## orthorhombic-I HfO2 in Pbca
HSE06 hybrid DFT results
lattice constant a: 5.064 Å
lattice constant b: 10.03 Å
lattice constant c: 5.226 Å
density: 10.54 g/cm³
mean distance to the nearest neighbour: 2.079 Å
shortest distance between two atoms: 2.045 Å
lab value: a = 5.06, b = 10.017, c = 5.228 Å (diffraction, on the paper's own axes); HfO2 (phase not stated): density = 10.2 g/cm³

## SrCuAs in P63/mmc, Pd substituting for Cu, 1 in 8
r2SCAN meta-GGA results
lattice constant a: 4.247 Å
lattice constant c: 8.639 Å
mean distance from the doped site to its 3 nearest neighbours: 2.520 Å
change in volume per atom: 0.849 %